Calculated properties

Pr2O3 (P-3m1, trigonal) | GGA-PBEsol | lattice parameter a 3.780 Å | c 5.858 Å | density 7.554 g/cm³ | mean nearest-neighbour (NN) spacing 2.342 Å | shortest interatomic distance involving Pr 2.277 Å [experimental value: a = 3.85, c = 6 Å (powder X-ray diffraction), density = 6.88 g/cm³ (trigonal)]